{"formula": "NbSi3C4", "sg": "P3m1", "case": "P substituting for C (site 2 of 4), 1 in 16", "xc": "BLYP", "remark": "doubtful: it includes the strain energy of another functional's geometry", "ΔE_sub [eV]": 0.87}
{"formula": "orthorhombic NbTiO4(010) surface", "sg": "Cmmm, orthorhombic", "case": "slab thickness = 10.1 Å", "xc": "GGA-PBEsol", "surface formation energy [J/m2]": 0.62}
{"formula": "cubic PtAg3(111) surface", "sg": "Pm-3m, cubic", "case": "slab thickness = 9.3 Å", "xc": "GGA-PBEsol", "work function [eV]": 4.94}
{"formula": "orthorhombic NbTaP2(010) surface", "sg": "Imm2, orthorhombic", "case": "slab thickness = 10.0 Å", "xc": "DFT-LDA", "work function [eV]": 4.90}
{"formula": "hexagonal Ge3Si(10-10) surface", "sg": "P6_3mc, hexagonal", "case": "H-capped slab of thickness 10.4 Å", "xc": "r²SCAN", "ionisation energy [eV]": 4.60}
{"formula": "orthorhombic ZrHfO4", "sg": "Pban, orthorhombic", "xc": "GGA-PBE", "static dielectric constant ε0": 158.1, "measured": "Hf0.5Zr0.5O2 (alloy, Pca21): static permittivity = 36 (10 nm film, 1 kHz, zero bias, oxygen-rich (10 s ozone dose), ferroelectric, small-signal capacitance)"}
{"formula": "rhombohedral HgCd3SeTe3(11-20) surface", "sg": "R3m, rhombohedral", "case": "slab thickness = 11.3 Å", "xc": "GGA-PBEsol", "mean nearest-neighbour (NN) spacing [Å]": 2.720, "slab thickness between the outermost nuclei [Å]": 9.737, "closest atom–atom distance [Å]": 2.586}
{"formula": "tetragonal SnZrSrBaO6", "sg": "I4/mmm, tetragonal", "xc": "MACE-MPA-0 (machine-learned potential)", "maximum phonon frequency at Γ (simulation cell) [cm⁻¹]": 785.4}
{"formula": "tetragonal GaAl2N3", "sg": "I4/mmm, tetragonal", "case": "oxygen-on-nitrogen substitution (O_N) (next to 2 Al and 4 Ga), 1-in-15 replacement", "xc": "RPBE", "calculated largest Eg near the Fermi energy [eV]": 2.623, "calculated energy gap between occupied and unoccupied states [eV]": 0.000, "measured": "GaAl2N3 (alloy, P63mc): band gap = 4.87 eV (film, optical transmittance and reflectance)"}
{"formula": "orthorhombic W2V", "sg": "Fmmm, orthorhombic", "xc": "PET-OMAD-S (machine-learned potential)", "volume [A^3/atom]": 14.9}
{"formula": "trigonal SnSi2Ge3", "sg": "P3m1, trigonal", "case": "antimony-on-germanium substitution (Sb_Ge) (next to 1 Ge and 3 Sn), 1-in-12 replacement", "xc": "GGA-PBE", "ΔE_sub [eV]": 0.67}
{"formula": "trigonal GaIn2P3(11-20) surface", "sg": "P3m1, trigonal", "case": "slab thickness = 8.1 Å", "xc": "PBE0@PBE", "electron affinity (EA) [eV]": 3.41}